DFT results

[HISS] Sn2SiGeO8 in #119: ΘD (elastic) = 594.3 K
[hybrid DFT (HSE06)] ordered Cd0.25Zn0.75O in #115, uniaxially strained by +0.5% along [001]: mean atomic volume = 13 A^3/atom
[DFT (PBEsol)] Pt2Te in P63/mmc, +4.5% uniaxial strain along [1-100]: mean density of states in a window of roughly ±0.2 eV centred on EF = 0.488 states/eV per atom, E_strain = 11.29 meV atom⁻¹, σ (uniaxial, tension positive) = 4.348 GPa
[hybrid DFT (HSE06)] SrNbNO2 in P4mm, on the lattice of BaNbNO2: computed bandgap energy = 2.8 eV [measured: unstrained SrNbNO2 (alloy, I4/mcm): band gap 1.9 eV (optical absorption edge)]